[revPBE] Hg2SSe (P-4m2): volume = 30 Å³/atom
[DFT (PBE)] EuZn2Ge2 (I4/mmm): volume = 20 Å³/atom
[r2SCAN meta-GGA] Hg4SSeTe2 (P-42m): volume = 32 Å³/atom
[r2SCAN meta-GGA] GaScIn2N4 (Cm): volume = 12 Å³/atom
[DFT-LDA] GaIn3N4 (P3m1): volume = 14 Å³/atom
[SevenNet-l3i5+D3(BJ) (machine-learned potential)] Mo4SSe7 (P3m1), -1.6% isotropic strain within the (0001) plane: volume = 19 Å³/atom
[MACE-MPA-0+D3(BJ) (machine-learned potential)] BiTaO4 (Cmc21): volume = 14 Å³/atom; vs expt.: BiTaO4 (Pnna): volume = 13.72 Å³/atom (diffraction)
[DFT (PBE)] B2 RhAl (Pm-3m): volume = 14 Å³/atom
[r2SCAN meta-GGA] Sn2SiGeO8 (P1), +0.8% biaxial strain in the (010) plane: volume = 18 Å³/atom
[DFT (PBE)] CdV2O6 (Fm-3m), at 20 GPa: volume = 11 Å³/atom; vs expt.: CdV2O6 (C2/m) at ambient pressure: volume = 12.01 Å³/atom (diffraction)
[PET-MAD-S 1.6 (machine-learned potential)] ScInN2 (R-3m), +3% [0001] uniaxial strain: volume = 12 Å³/atom
[PET-OMAD-S (machine-learned potential)] InScO3 (C2/m), +3% isotropic strain within the (010) plane: volume = 13 Å³/atom
[DFT-LDA] In2CS (R3m): volume = 20 Å³/atom
[DFT (PBE)] GeSiCSn (P3m1): volume = 19 Å³/atom
[PET-OMAD-S (machine-learned potential)] VSn2 (Fddd): volume = 20 Å³/atom; vs expt.: volume = 20.24 Å³/atom (diffraction)
[DFT (PBE)] SrFeNO2 (P4/mmm), -1% biaxial strain in the (001) plane: volume = 11 Å³/atom
[MACE-MPA-0 (machine-learned potential)] CdZnS2 (P-4m2), -3% [100] uniaxial strain: volume = 23 Å³/atom
[r2SCAN meta-GGA] NbV3O8 (Cm), spins ferromagnetic: volume = 12 Å³/atom
[vdW-DF] HAsTe3 (R-3), at 1 GPa: volume = 26 Å³/atom
[rev-vdW-DF2] Sn4ZnS5 (I4/mmm), at 3 GPa: volume = 22 Å³/atom
[PET-MAD-S 1.6 (machine-learned potential)] SiSn (P3m1): volume = 27 Å³/atom
[DFT-LDA] CaSnO3 (R3m), 4 GPa: volume = 13 Å³/atom; vs expt.: CaSnO3 (Pm-3m) at ambient pressure: volume = 10.97 Å³/atom (diffraction)
[DFT (PBE)] ScAlO3 (Cm): volume = 11 Å³/atom; vs expt.: ScAlO3 (Pnma): volume = 9.30 Å³/atom (293 K, diffraction)
[PBE+D3(BJ)] PbMnI4 (R-3m), +1% isotropic strain within the (0001) plane: volume = 37 Å³/atom